Computed values

Fr2I6InLa [Fm-3m] by r²SCAN → average high-frequency dielectric constant 3.753, directionally averaged long-wavelength refractive index 1.937, extraordinary minus ordinary refractive index 0.000
Ni4ReSc [F-43m] by r2SCAN+rVV10 → formation energy -0.12 eV atom⁻¹
GeSc [P21/m] by HSE → cell volume per atom 19.0 A^3/atom
Br3CaK [R-3] by PET-OMat-S (machine-learned potential) → cell volume per atom 37.6 A^3/atom
Nb8Tl [Fmmm] by r2SCAN+D3(BJ) → cell volume per atom 18.2 A^3/atom
ScGaN2 [R-3m], +1.6% uniaxial strain along [11-20] by MACE-MPA-0 (machine-learned potential) → total energy per atom referenced to zero strain 1.962 meV/atom, uniaxial tensile stress (negative in compression) 3.633 GPa
cubic perovskite Cl3CsMg [Pm-3m] by r²SCAN → electron band mass 0.38 mₑ
K2S4ZnZr [P2/m] by HSE → average distance from the Zn site to its 6 nearest neighbors 2.625 angstrom
Cu3O8V2 [P-1] by GGA-PBEsol (remark: doubtful: it relaxed to a cell whose proportions differ from the given one's by over 8%) → lowest Γ-point phonon frequency excluding acoustic modes (imaginary reported as negative) 58.34 cm⁻¹
AuO2Y [R-3m] by GGA-PBEsol (remark: doubtful) → unit-cell parameter c 17.93 angstrom, mean nearest-neighbor separation 2.070 angstrom, mean nearest-neighbour (NN) separation for oxygen 2.005 angstrom
half-Heusler TiCoAs [F-43m] by DFT-LDA → calculated energy band gap 1.39 eV
ZrTaAg [P4/nmm] by HSE → density of states within about 0.2 eV of the Fermi energy 0.737 states/eV per atom
CuF3 [P6322] by HISS → calculated energy band gap 0.00 eV
ordered AlP0.5Sb0.5 [Cm], same cell size and shape as Ga2PSb by HISS → calculated energy band gap 1.61 eV
AsBiPSbTi4 [P2/m], biaxial ε_∥ = +3%, (001) plane by GGA-PBEsol → calculated energy band gap 0.00 eV
Al3AsGaSb3 [Pmm2], +1.5% biaxial strain in (100), no Poisson relaxation by SevenNet-l3i5 (machine-learned potential) → lowest Γ-point phonon frequency excluding acoustic modes (imaginary reported as negative) 58.10 cm⁻¹
Cd2Fe3Si [R-3m], biaxial ε_∥ = +1.6%, (0001) plane by r²SCAN → lowest Γ-point phonon frequency excluding acoustic modes (imaginary reported as negative) 103.9 cm⁻¹
Cu3Au-type Ir3V by r2SCAN+rVV10 → cell volume per atom 13.8 A^3/atom; vs experiment: volume 13.83 Å³/atom (diffraction)
InV5 [Cmmm] by GGA-PBEsol → cell volume per atom 14.2 A^3/atom
AlWCN [P3m1] by GGA-PBEsol → c13 130.0 GPa, c33 441.6 GPa, c44 32.20 GPa, directionally averaged bare plasma frequency 3.055 eV, ħω_p,ab 3.054 eV, c-axis Drude plasma frequency 3.057 eV
AgPdZr [P4/nmm] by r²SCAN → formation energy -0.40 eV atom⁻¹
Al2GaN4Sc [Cm] by DFT-LDA (remark: doubtful: it includes the strain energy of another functional's geometry) → formation energy -1.51 eV atom⁻¹
ordered Hf0.5Ti0.5Sn2 [I422] by PET-OMat-S (machine-learned potential) → cell volume per atom 24.1 A^3/atom
CuPdV2 [P4/mmm] by SG4 → density of states within about 0.2 eV of the Fermi energy 1.051 states/eV per atom, average electron speed at the Fermi level 3.237 10⁵ m/s
HgPbS2 [Pmc21] by MVS (remark: doubtful) → harmonic mean of the directional hole effective masses 0.914 mₑ
Mg2NbO6Sc [C2/m] by TASK → calculated energy band gap 3.55 eV
GeMgN2 [R-3m] by PBEsol on HSE06 bands + spin-orbit coupling → hole drift mobility μ_p (⊥ c, T = 300 K) 100.2 cm2/V·s, hole mobility parallel to c at T = 300 K 19.56 cm2/V·s, average hole mobility in the strained plane at 300 K 59.88 cm2/V·s, μ_p normal to the strained plane at 300 K 100.2 cm2/V·s
AlAsSe3 [C2/m] by HSE06+D3(BJ) → calculated lowest direct bandgap 1.646 eV, harmonic mean of the directional hole effective masses 0.745 mₑ
Ga2O4Sr [P21] by r²SCAN → electron band mass 0.37 mₑ
As2NbSi2Ti [P4mm] by r²SCAN → unit-cell parameter a 3.482 angstrom, unit-cell parameter c 7.884 angstrom, ρ_calc 6.024 g/cm³, mean nearest-neighbor separation 2.598 angstrom
Au4Ba2GaIn2Zn [C222], biaxial ε_∥ = +1%, (001) plane by DFT-LDA → calculated energy band gap 0.00 eV
Ag2Al3Cu [P-3m1], same cell size and shape as Pd2CuAl3 by rSCAN → calculated energy band gap 0.00 eV